First-principles data

PBE gives zinc-blende Si0.5Ge0.5 a B0 of 74 GPa. rev-vdW-DF2 gives B2 ScCu in Pm-3m a B0 of 94 GPa. SevenNet-l3i5 (machine-learned potential) predicts that tetragonal PdCo2Si3 in P4mm (remark: doubtful: it relaxed to a cell whose proportions differ from the given one's by over 8%) has a B0 of 183 GPa. PET-MAD-S 1.6 (machine-learned potential) gives orthorhombic ordered NbAs0.5P0.5 in Imm2 a B0 of 163 GPa. MACE-MPA-0 (machine-learned potential) gives tetragonal Ba3CaAs2O in P4/mmm a B0 of 28 GPa. MACE-MPA-0 (machine-learned potential) gives Nb3TaC3Si in P3m1 a B0 of 258 GPa. PET-OMat-S (machine-learned potential) predicts that monoclinic YSc6InN8 in C2/m has a B0 of 184 GPa. PET-MAD-S 1.6 (machine-learned potential) predicts that B1 VC has a B0 of 248 GPa. Experiment gives SnSe (alpha-SnSe, GeS type, orthorhombic Pnma) a bulk modulus of 31.1 GPa (synchrotron powder XRD in DAC). r2SCAN predicts that rock-salt SnSe in Fm-3m has a B0 of 54 GPa. SevenNet-0 (machine-learned potential) predicts that hexagonal Sc2InAlO6 in P-6m2 has a B0 of 170 GPa. PET-OMat-S (machine-learned potential) predicts that TaZr2N3 in I4/mmm has a B0 of 263 GPa. Experimentally, SrTiO3 (Pm-3m) has a bulk modulus of 177 GPa (cubic perovskite, 298 K). PBEsol+U predicts that cubic perovskite SrTiO3 has a B0 of 183 GPa. PET-OMAD-S (machine-learned potential) predicts that rhombohedral Ga8P5N2Sb in R3m has a B0 of 84 GPa. LDA predicts that CdHgSSe in Pmm2 has a B0 of 60 GPa. EAM (force field) gives orthorhombic Cu2AuAg in Pmm2 a B0 of 133 GPa. PET-OMat-S (machine-learned potential) predicts that monoclinic AuIn3 in C2/m (remark: doubtful) has a B0 of 39 GPa.